Calculated properties

Q: What does LDA give for the (110) surface of Co1 Pd1 Ti1 Zr1 (space group P4mm) (6.3 Å thick layer)?
A: The work function is 3.6 eV.

Q: What does HSE give for the (010) surface of Cu1 Ge2 Sr2 (space group C2/m) (8.7 Å thick layer)?
A: The work function is 2.7 eV.

Task: estimate the HSE result for the (010) surface of Nb2WMo3 (space group Cmmm) (13.5 Å film).
Answer: work function 4.6 eV

Task: estimate the r2SCAN+D3(BJ)-ATM result for the (010) surface of ScZrZn2 (space group Cmcm) (14.0 Å film).
Answer: work function 4.0 eV

Q: What does r2SCAN+D3(BJ) give for the (11$\bar{2}$0) surface of C2 Ge1 Hf4 Si1 (space group P$\bar{6}$m2) (4.9 Å thick layer)?
A: The work function is 3.3 eV.

Q: What does GGA-PBEsol give for a (100)-cut slab of B1 C1 Co1 Zr1 (roughly 10 angstroms thick, using the ordered phase's crystallographic axes, outermost cobalt atoms replaced by platinum)?
A: The work function is 4.6 eV.

Task: estimate the WC result for a (010)-cut slab of Co2 La1 Zn5 (roughly 7 angstroms thick, using the ordered phase's crystallographic axes, outermost zinc atoms replaced by cadmium).
Answer: work function 3.6 eV

Q: What does r²SCAN give for the (10$\bar{1}$0) surface of Al1 Au5 (space group P$\bar{6}$2m) (8.6 Å thick layer) (remark: doubtful: the k-mesh, or the interpolation on it, may be too coarse)?
A: The work function is 5.0 eV.

Q: What does r2SCAN+D3(BJ) give for a 2D form of Mo1 Re1 S3 Te1 (space group Pmn2$_{1}$) (1-layer slab) (remark: doubtful)?
A: The work function is 4.7 eV.

Task: estimate the r²SCAN result for Fe replacing Mn in a sheet of Co1 Mn2 O6 (16.7% Fe doping) (remark: not the ground state; doubtful).
Answer: work function 7.8 eV

Q: What does r²SCAN give for the (10$\bar{1}$0) surface of Cd1 Cu1 Gd1 (space group P$\bar{6}$2m) (6.4 Å thick layer)?
A: The work function is 3.2 eV.

Task: estimate the GGA-PBEsol result for the (001) surface of BeTl2GeTe4 (space group I-42m) (9.8 Å film) (remark: doubtful).
Answer: work function 4.8 eV

Q: What does HSE03 give for the (100) surface of O5 Ru1 W1 (space group Pmma) (9.6 Å thick layer) (remark: doubtful: the k-mesh, or the interpolation on it, may be too coarse)?
A: The work function is 4.5 eV.

Q: What does r²SCAN give for the (101) surface of bct Sn (space group I4/mmm) (12.8 Å thick layer)?
A: The work function is 4.1 eV.
In the lab, Sn (I41/amd) shows a work function of 4.42 eV.

Task: estimate the r2SCAN+SOC result for the (001) surface of In8 Mg1 (space group I4/mmm) (9.8 Å thick layer).
Answer: work function 4.0 eV

Task: estimate the r²SCAN result for the (110) surface of Ag1 Ca2 In1 (space group Fm$\bar{3}$m) (10.5 Å thick layer).
Answer: work function 3.2 eV